Q: What does DFT-r2SCAN give for triclinic Cs<sub>2</sub>HgSn (No. 1)?
A: The formation energy is -0.32 eV per atom.

Task: estimate the DFT-r2SCAN result for rhombohedral LiB<sub>4</sub>Se<sub>3</sub> (No. 148).
Answer: volume 16.6 Å³ per atom

Q: What does r²SCAN0 give for LiSrAlF6 (P312)?
A: The volume is 12.5 Å³ per atom.

Q: What does DFT-HSE06 give for rock-salt manganese telluride?
A: The theoretical band gap is 0.94 eV.
In experiments on MnTe (NiAs type, P63/mmc), the band gap is 1.27 eV.

Q: What does DFT-r2SCAN give for triclinic LiGeSbO<sub>5</sub> (No. 2)?
A: The density is 5.00 g/cm³ and the cohesive energy is 4.61 eV/atom.

Task: estimate the DFT-r2SCAN result for orthorhombic ZnPH (No. 31).
Answer: volume 17.9 Å³ per atom

Q: What does r²SCAN+U give for rhombohedral MnPtF<sub>6</sub> (No. 148)?
A: The volume is 13.2 Å³ per atom.
Measurements on it find a volume of 13.30 Å³/atom (diffraction).

Task: estimate the DFT-r2SCAN result for monoclinic Na<sub>2</sub>PS<sub>3</sub> (No. 12).
Answer: formation energy -1.01 eV per atom

Q: What does DFT-HSE06 give for RhTeCl (P-3m1)?
A: The theoretical least direct gap is 2.17 eV.
Experiment gives RhTeCl (Cm) a band gap of 0.7 eV (295 K, transmission EELS onset).

Q: What does the learned potential PET-OMat give for tetragonal Dy<sub>4</sub>MgSb<sub>5</sub> (No. 87)?
A: The height above the crystal of the lowest other structure found, in a learned potential at its own relaxed structures is 89 meV per atom.

Task: estimate the DFT-PBE result for rhombohedral europium hydride chloride (EuHCl) (No. 166).
Answer: largest atomic moment 6.55 μB, magnetisation 1.09 T, size of the spin polarisation at Fermi level 100 % and lead of parallel spins over the best other order 0.0 meV per magnetic atom

Task: estimate the DFT-r2SCAN result for tetragonal Ra<sub>2</sub>Mn<sub>2</sub>O<sub>5</sub> (No. 139).
Answer: density 8.09 g/cm³ and cohesive energy 5.00 eV/atom